Simulation summary

r2SCANh predicts that cubic SiV3 has a V/N of 12.7 Å^3/atom. Experimentally, it has a volume of 13.15 Å³/atom (diffraction).
HSE06+D3 gives wolframite-type MgO4W (remark: the highest of several in any direction) a LO(Γ) frequency of 959 cm⁻¹.
r2SCAN+D3 gives Ta3N5 (Cmcm) a highest Γ phonon frequency (with NAC) of 964 cm⁻¹.
DFT-r2SCAN gives monoclinic CsLaO12P4 (P2_1) a V/N of 16.5 Å^3/atom. When it is measured, the volume is 16.23 Å³/atom (293 K, diffraction).